Computed values

DFT (PBEsol) gives hcp Ta a mean atomic volume of 18.1 A^3/atom. In experiments on Ta (P-421m), the volume is 18.44 Å³/atom (295 K, diffraction).
PET-MAD-S 1.6 (machine-learned potential) predicts that BaGe (space group Cmcm) (-2% uniaxial strain along [100]) has a mean atomic volume of 32.8 A^3/atom. As measured, unstrained BaGe (Cmcm) has a volume of 32.45 Å³/atom (diffraction).